Formula; Space group; Case; Method; Remark; Result; expt.
Si2CGe; P-4m2; -; DFT-r2SCAN; -; energy of formation 0.29 eV per atom; -
GaSc3N4; P-6m2; -; DFT-PBEsol; -; theoretical band gap 1.19 eV; -
Mg2Zn3O5; Imm2; +0.5% biaxial strain in the (001) plane; DFT (LDA); -; mean electron mass 0.25 electron masses; -
ScInN2; P4/mmm; -; DFT-PBE; -; bulk modulus 178 GPa; -
PtNiSi; F-43m; -; DFT-PBEsol; doubtful: the cell is unstable against strain in DFT; "elastic constant C11 205.3 GPa; elastic constant C12 190.5 GPa; elastic constant C44 -28.02 GPa"; -
In2GaAlS6; Cm; -; HSE06@PBE; -; theoretical smallest direct gap 2.552 eV; -
alpha-molybdenum disilicide; -; (110) biaxial strain, ε = -1.5%; DFT-PBE; -; lowest optical phonon at the zone centre (negative if imaginary) 261.2 cm⁻¹; -
Cd3SeTe2; P3m1; -; GW (G0W0 from PBE); -; theoretical smallest direct gap 0.793 eV; -
InAu7O4; C2/m; +1% biaxial strain in the (100) plane; TPSS; doubtful; mean electron mass 0.78 electron masses; -
Ni2GaAs; Pmn21; +2% uniaxial strain along [010]; DFT-PBE; -; "lattice constant a 3.432 Å; lattice constant b 5.559 Å; lattice constant c 5.821 Å; density 7.837 g/cm³; mean distance to the nearest neighbour 2.376 Å; shortest distance from Ni to its first shell of neighbours 2.336 Å"; -
CaPtGa; Pnma; -1% uniaxial deformation along [100]; DFT-r2SCAN; -; "longest distance from Pt to its first shell of neighbours 2.628 Å; mean transverse strain 0.316 %"; -
Mo2SSe3; -; sheet, +1% uniaxial strain along a shortest lattice vector; RPBE; doubtful; electron affinity 3.84 eV; -
Zr7P4O8; P-1; +1% uniaxial deformation along [010]; HSE06@PBE; -; theoretical band gap 1.38 eV; -
GeSiO4; I-4; (001) biaxial strain, ε = +0.75%; DFT-PBE; -; volume 16.1 Å³ per atom; -
WC-type chromium monocarbide; -; (0001) biaxial strain, ε = -2%; PW91; -; "density of states within about 0.2 eV of the Fermi level 0.304 states/eV per atom; mean Fermi velocity 3.873 10⁵ m/s; energy relative to the unstrained cell 15.35 meV/atom; mean in-plane stress, positive in tension -14.59 GPa"; -
In4GaP5; Imm2; -3.6% uniaxial strain along [001]; DFT-r2SCAN; -; volume 24.3 Å³ per atom; -
In3Se2S; -; two-dimensional structure; HSE06@PBE; doubtful; ionization potential 6.56 eV; -
InGaSe2; P-6m2; -; PET-OMAD-S+D3(BJ) (machine-learned potential); -; volume 25.2 Å³ per atom; -
In2Al2NAs3; Pm; +1.2% uniaxial deformation along [100]; SevenNet-0 (machine-learned potential); -; "energy relative to the unstrained cell 0.334 meV/atom; uniaxial stress, positive in tension 0.419 GPa"; -
YGa2AlN4; Pm; +0.8% uniaxial deformation along [100]; HSE06@PBE; -; theoretical smallest direct gap 3.098 eV; -
beta-silicon carbide; -; -; PET-OMat-S (machine-learned potential); -; "Vickers hardness (empirical estimate) 28.01 GPa; longitudinal speed of sound in a polycrystal 12.01 km/s; transverse speed of sound in a polycrystal 7.640 km/s; elastic Debye temperature 1143 K"; "Vickers hardness 25.01 GPa (β, ceramic, 2 kgf load, hot pressed), longitudinal speed of sound 11.2 km/s (cubic), Debye temperature 1200 K (3C); SiC (phase not stated): transverse speed of sound 7485 m/s (ceramic)"
Ni3Cu3Sn2; R3m; -; DFT-PBEsol; -; density of states within about 0.2 eV of the Fermi level 0.452 states/eV per atom; -
In5GaP2Sb4; Cm; (001) biaxial strain, ε = +2%; PET-MAD-S 1.6+D3(BJ) (machine-learned potential); -; "energy relative to the unstrained cell 7.897 meV/atom; mean in-plane stress, positive in tension 2.021 GPa"; -
CuAlSiO4; I212121; 3 GPa; DFT-PBEsol; -; theoretical smallest direct gap 1.055 eV; -
HfZrTi2O8; C222; (100) biaxial strain, ε = +1%; vdW-DF; -; "energy relative to the unstrained cell 1.535 meV/atom; mean in-plane stress, positive in tension 1.842 GPa"; -
2H-WSe2; P63/mmc; +4.5% biaxial strain in the (0001) plane; PBE+D3(BJ); -; volume 21.3 Å³ per atom; unstrained WSe2 (P63/mmc): volume 20.15 Å³/atom (diffraction)
IrRhCo2; R-3m; -; DFT-PBE; -; "density of states within about 0.2 eV of the Fermi level 1.501 states/eV per atom; mean Fermi velocity 3.371 10⁵ m/s; spin polarisation near the Fermi level -18.34 %; largest spin moment on one atom 1.686 μB; Drude plasma energy (mean over directions) 7.089 eV; Drude plasma energy (in the basal plane) 7.388 eV"; -
Zr2S3Se; P3m1; -; SevenNet-l3i5+D3(BJ) (machine-learned potential); -; elastic constant C44 10.53 GPa; -
WPI; P-6m2; at 4 GPa; PBE+D3(BJ); -; "lattice constant a 3.282 Å; lattice constant c 12.04 Å; density 10.11 g/cm³; mean distance to the nearest neighbour 2.600 Å; shortest distance from W to its first shell of neighbours 2.426 Å; longest distance from W to its first shell of neighbours 2.774 Å"; -
WMoS4; -; sheet, +1.5% uniaxial strain in its plane, at right angles to a shortest lattice vector, other dimensions held; GFN1-xTB (tight binding); -; "hole mass (harmonic mean over directions) 1.087 m_e; energy relative to the unstrained cell 2.040 meV/atom; uniaxial stress, positive in tension 1.409 N/m"; -
TiRu3O8; Immm; (001) biaxial strain, ε = +0.8%; revPBE; -; density of states within about 0.4 eV of the Fermi level 0.678 states/eV per atom; -
Sr2ZrTiO6; P4mm; -; DFT-PBE; -; volume 13.5 Å³ per atom; -